{"compound": "w-AlN", "system": "carbon incorporated on the nitrogen sublattice next to zinc incorporated on the aluminum sublattice", "method": "PBE0", "remark": "C_N–Zn_Al(+3) has rearranged away from the named sites", "E(0/3+) - E_VBM [eV]": 1.45}
{"compound": "cubic Cd₃BeSe₄ (cadmium beryllium selenide)", "space_group": "P4̄3m, #215", "system": "(100) slab, terminated by half a plane of Cd, with 2 Se beneath", "method": "r²SCAN+rVV10", "γ_surf [J m-2]": 0.65}
{"compound": "orthorhombic Pt₂ZrGa intermetallic", "space_group": "Cmcm, #63", "system": "dilute Mn solute", "method": "r²SCAN", "remark": "it replaces Zr; with a chemical potential of -1.97 eV for the replaced atom", "dissolution energy from the elemental solute [eV]": -0.20}
{"compound": "tetragonal Y₂O₂Te", "space_group": "I4/mmm, #139", "system": "cobalt incorporated on the yttrium sublattice, in the growth that favours it most", "method": "r²SCAN with HSE06 band edges", "midgap formation energy [eV]": 1.79}
{"compound": "Fe3Ni", "space_group": "R-3m", "system": "(10-11) surface, ending in half a plane of FeNi over 2 Fe", "method": "r²SCAN", "outward relaxation of surface Fe atoms relative to the slab center [angstrom]": -0.08, "outward relaxation of surface Ni atoms relative to the slab center [angstrom]": -0.26}
{"compound": "YAgSe2", "space_group": "P212121", "system": "self-trapped electron", "method": "r²SCAN", "remark": "no self-trapped carrier was found", "E_trap [eV]": 0.00}
{"compound": "orthorhombic Na₂Pd₃O₄ (sodium palladium oxide)", "space_group": "Immm, #71", "system": "(011) slab, terminated by half a plane of Pd, with O beneath", "method": "r²SCAN", "outward relaxation of surface Pd atoms relative to the slab center [angstrom]": -0.83}
{"compound": "rock-salt SnSe", "system": "(100) slab, SnSe-terminated, with SnSe beneath", "method": "r²SCAN+rVV10", "workfunction [eV]": 3.91, "expt.": "SnSe (Pnma): work function = 4.8 eV ((100) face, XPS secondary-electron cut-off)"}
{"compound": "wurtzite ZnO", "space_group": "P6₃mc, #186", "system": "indium incorporated on the zinc sublattice next to tin incorporated on the zinc sublattice", "method": "r²SCAN", "pair binding energy (In_Zn (q = +1) + Sn_Zn (q = +2) → (In_Zn–Sn_Zn) (q = +3), energy released on pairing) [eV]": -0.92, "pair binding energy (In_Zn (q = +1) + Sn_Zn (q = +1) → (In_Zn–Sn_Zn) (q = +2), energy released on pairing) [eV]": -0.50}
{"compound": "tetragonal Ag₂GaBSe₄", "space_group": "I4̄, #82", "system": "(102) slab, terminated by 2 Se, with Ag₂GaBSe beneath, from the bulk band edges", "method": "HSE", "E_vac − E_CBM [eV]": 4.08}
{"compound": "rhombohedral Pt₃RhSe₈ (platinum rhodium selenide)", "space_group": "R3̄m, #166", "method": "r²SCAN+rVV10", "minimum Rh–Se interatomic distance [angstrom]": 2.48, "minimum Pt–Se interatomic distance [angstrom]": 2.50}
{"compound": "monoclinic SnGe₂As₃", "space_group": "C2/m, #12", "method": "r²SCAN+rVV10", "energy above the hull (EAH) [meV/atom]": 30, "atomisation energy per atom [eV per atom]": 3.50, "calculated density [g/cm³]": 5.38, "ΔHf (incl. SOC) [eV per atom]": -0.038}